DFT results

orthorhombic ordered W0.5Mo0.5O3 in Amm2, nanosheet, 2 layers thick
functional: rev-vdW-DF2
remark: doubtful
WF: 8.14 eV

hcp cobalt(10-10), 8.5 Å thick film
functional: DFT-PBEsol
WF: 4.87 eV
expt.: Co (P63/mmc): work function 5 eV (UPS)

Heusler Ni2MnSn(110) in Fm-3m, 8.6 Å thick film
functional: DFT-PBE
WF: 4.40 eV

cubic rhodium(110) in Fm-3m, 13.4 Å thick film
functional: DFT-PBEsol
WF: 4.78 eV
expt.: work function 4.8 eV ((110) face)

cubic strontium disilicide(001) in P4_332, 6.6 Å thick film
functional: DFT-HSE06
WF: 3.52 eV

BaAgO2, slab model of the (001) surface, ≈9-Å-thick layer with the outermost Ba substituted by Rb, indices in the ordered crystal's lattice basis
functional: DFT-PBE
WF: 4.58 eV

monoclinic Pb6S3SeTe2(100) in C2/m, 6.6 Å thick film
functional: DFT-PBE
WF: 4.17 eV

orthorhombic ordered Hf0.25Ti0.75(100) in Imm2, 9.0 Å thick film
functional: revPBE
WF: 2.56 eV

monoclinic Co2Ag2Al3(010) in Cm, 5.7 Å thick film
functional: PW91
WF: 3.87 eV

CsCl-type nickel monoaluminide(110), 4.1 Å thick film
functional: DFT-PBEsol
WF: 4.83 eV
expt.: work function 4.81 eV (CsCl structure (B2), (110) face, photoemission low-energy cutoff)

ThS in Fm-3m, (110) surface, 10.0 Å film
functional: DFT-r2SCAN
WF: 3.00 eV
expt.: ThS (Fm-3m): work function 3.4 eV (Richardson value, A = 100 A/cm2K2, thermionic emission)

Heusler TiFe2Sn in Fm-3m, (110) surface, 10.5 Å film
functional: DFT-r2SCAN
remark: doubtful
WF: 4.39 eV

orthorhombic ordered Cd0.25Zn0.75S(010) in Amm2, 4.7 Å thick film
functional: DFT-PBEsol
WF: 5.30 eV

FeCo2, slab model of the (0001) surface, approximately 12 Å thick, {111} in cubic notation
functional: DFT (LDA)
WF: 5.31 eV

D023 ZrAl3 in I4/mmm, (100) surface, 8.0 Å film
functional: DFT-PBEsol
WF: 4.32 eV
expt.: ZrAl3 (phase not stated): work function 3.31 eV (1400 K, approximate)

hexagonal Li5Mg(11-20) in P-6m2, 9.2 Å thick film
functional: DFT-PBEsol
WF: 3.00 eV